DFT results

crystal; space group; system; method; remark; result; experiment
tetragonal intermetallic NbCoAl5; P4/mmm, no. 123; -; PET-OMat-S (machine-learned potential); -; lowest zone-centre optic mode frequency (negative when imaginary) 161.8 cm^-1; -
VCu; P4/mmm; -; optPBE-vdW; -; "mean density of states in a window of roughly ±0.2 eV centred on E_F 1.250 states/eV per atom; mean magnitude of the group velocity on the Fermi surface 3.655 10⁵ m/s"; -
cubic intermetallic NbMo; Pm-3m, no. 221; -; LDA; -; formation energy -0.1 eV per atom; -
triclinic copper vanadium oxide (CuV2O6); P-1, no. 2; -1.6% biaxial strain in the (001) plane; HSE06; -; "maximum local spin moment 0.768 μB; elastic strain energy 2.448 meV per atom; average in-plane stress (tensile positive) -1.820 GPa"; unstrained CuV2O6 (triclinic, P-1): ordered moment = 0.72 μB (for Cu, 0 K, powder neutron diffraction with NMR extrapolation)
rhombohedral rubidium chromium selenide (RbCrSe2); R-3m, no. 166; spins parallel; PBEsol+U; -; net magnetization 0.8 μB per atom; -
GaAsO4; P21/c; on the lattice of ScAsO4; TASK; -; conduction-band effective mass 0.23 m_0; -
orthorhombic intermetallic Ti2Nb2RuAl7; Imm2, no. 44; -; PET-OMat-S (machine-learned potential); -; average volume per atom 16 Å³/atom; -
tetragonal intermetallic MgHfPtZn; P4/nmm, no. 129; -; r2SCAN; doubtful; energy relative to the F-43m ordering 38.04 meV per atom; -
cubic cesium hydride (CsH); Fm-3m, no. 225; on the lattice of RbH; GW (G0W0@PBE); -; calculated E_g^dir 3.832 eV; -
cubic intermetallic ZrPt2In; Fm-3m, no. 225; -; PBEsol; -; mean density of states in a window of roughly ±0.4 eV centred on E_F 0.565 states/eV per atom; -
monoclinic intermetallic Ti2IrAl5; C2/m, no. 12; -; HSE06; -; average volume per atom 15 Å³/atom; -
rhombohedral Al3Ga4N2As5; R3m, no. 160; -; r2SCAN; -; "mass density 4.721 g/cm^3; average nearest-neighbour interatomic distance 2.221 Å; a 3.787 Å; lattice parameter c 64.78 Å; mean distance between the nitrogen site and the 4 closest atoms 2.150 Å"; -
rhombohedral zinc oxide (ZnO); R3m, no. 160; -3% biaxial strain in the (10-10) plane, other dimensions held; PBEsol+D3; -; hole effective mass (harmonic mean over directions) 0.485 m_0; unstrained ZnO (P63mc): hole mass = 0.59 m_e (overall value)
orthorhombic nickel platinum silicide (NiPtSi2); Pmc2_1, no. 26; -; SevenNet-l3i5 (machine-learned potential); -; "VRH shear modulus G 50.04 GPa; VRH-averaged elastic modulus E 136.4 GPa; Poisson's ratio ν_H in the Hill approximation 0.363; longitudinal sound velocity v_l (polycrystalline) 4.972 km s⁻¹; polycrystalline transverse sound velocity 2.306 km s⁻¹; θ_D^el 323.4 K"; -
rhombohedral Ga7As5Sb2; R3m, no. 160; -; GFN1-xTB (tight binding); -; average volume per atom 26 Å³/atom; -
orthorhombic cobalt platinum oxide (CoPtO3); Cmmm, no. 65; -; r2SCAN; -; net magnetization 0.4 μB per atom; -
Hf2MnFe3; R-3m; -; mBEEF; doubtful: it includes the strain energy of another functional's geometry; formation energy -0.2 eV per atom; -
trigonal barium calcium antimonide (Ba2CaSb2); P-3m1, no. 164; -; PBEsol; -; lowest zone-centre optic mode frequency (negative when imaginary) 57.29 cm^-1; -
tetragonal intermetallic Sc4CoAg3; P4/mmm, no. 123; -; PET-OMat-S (machine-learned potential); without LO-TO splitting; top zone-centre optical mode 257 cm^-1; -
greenockite (CdS); -; -0.5% uniaxial strain along [1-100]; Stillinger-Weber (force field); -; average volume per atom 25 Å³/atom; unstrained CdS (P63mc): volume = 25.12 Å³/atom (diffraction)
rhombohedral ZnAsP; R3m, no. 160; -; HSE06; doubtful: it includes the strain energy of another functional's geometry; formation energy 0.2 eV per atom; -
triclinic Ga3ZnAsTe4; P1, no. 1; on the lattice of ZnIn3AsTe4; AK13; -; hole effective mass (harmonic mean over directions) 0.435 m_0; -
monoclinic yttrium lutetium copper telluride (YLuCu2Te4); P2/m, no. 10; -; PBEsol; -; "reflectivity R(λ = 589 nm) 43.26 %; refractive index n (λ = 589 nm) 3.807; Im(ñ) at 589 nm 1.931; refractive index n (λ = 193 nm) 1.768; Im(ñ) at 193 nm 2.123"; -
Cu2ZnGeSe4; Pmn21; on the lattice of Cu2ZnSiSe4; SOGGA11-X; -; calculated bandgap 2.9 eV; unstrained Cu2ZnGeSe4 (phase not stated): band gap = 1.57 eV (300 K, direct, average or recommended value)